Crystal  Space group  Case  Theory  Remark  Result  measured
W3Ta2Nb  P4/mmm  -  r²SCAN+SOC  -  density of states within about 0.2 eV of the Fermi level 0.744 states/eV per atom  -
TaW3GeSi7  P4mm  -  rVV10  -  volume 14.4 Å³/atom  -
zinc-blende MgSe  F-43m  +3% biaxial strain in the (110) plane  DD-r²SCANH  -  calculated smallest direct gap 4.055 eV  unstrained MgSe (zinc blende, F-43m): band gap = 4.05 eV (300 K)
CuIn2O4  P4/ncc  -  SevenNet-0 (machine-learned potential)  not the ground state; without LO-TO splitting  highest zone-center phonon 534 cm-1  -
In4NP3  Pmm2  -  GFN1-xTB (tight binding)  -  lowest optical phonon at the zone centre (negative if imaginary) 49.49 cm⁻¹  -
Mg3Zn4S5Se2  R3m  +3.6% shear strain between [0001] and [11-20]  hybrid DFT (HSE06)  -  mean distance to the nearest neighbour 2.398 Å; shortest distance from Mg to its first shell of neighbours 2.426 Å; longest distance from Mg to its first shell of neighbours 2.571 Å  -
In6ScY  P4/mmm  -  hybrid DFT (HSE06)  -  bulk modulus 61 GPa  -
CuIr2La2  Immm  -  TM  doubtful: it includes the strain energy of another functional's geometry  formation energy -0.44 eV/atom  -
LaRb2CsI6  R3  -  GW (G0W0 from HSE06)  -  calculated smallest direct gap 6.228 eV  -
GaPdV  P-62m  -  hybrid DFT (HSE06)  -  density of states within about 0.2 eV of the Fermi level 0.409 states/eV per atom; spin polarisation near the Fermi level -8.76 %; largest spin moment on one atom 2.255 μB  -
WPbCaO6  P312  constrained to the SrPbWO6 lattice  HISS  -  calculated smallest direct gap 3.511 eV  -
ordered SnS0.5Te1.5  Cm  -  optB86b-vdW  -  density of states within about 0.2 eV of the Fermi level 0.095 states/eV per atom  -
alpha-quartz silicon dioxide  P3_121  -  DFT (PBEsol)  -  volume 12.9 Å³/atom  volume = 12.56 Å³/atom (diffraction)
EuCu2Sn2  C2/m  on the lattice of CaCu2Sn2  DFT (r2SCAN)  -  calculated band gap 0.00 eV  -
LaZnGa  Imm2  -  DFT-LDA  -  volume 21.1 Å³/atom  -
MnP-type palladium monosilicide  Pnma  -  DFT-LDA  -  volume 14.3 Å³/atom  volume = 14.51 Å³/atom (diffraction)